MgV2O4 [Cmcm], spins ferromagnetic by DFT-PBEsol -> D(E) averaged from about 0.4 eV below to about 0.4 eV above EF 0.607 states/eV per atom, spin polarization P close to the Fermi level 73.90 %, max. atomic spin moment ms 1.252 Bohr magnetons [observed: MgV2O4 (tetragonally distorted spinel, I-4m2): ordered moment = 0.47 μB (for V, neutron diffraction)]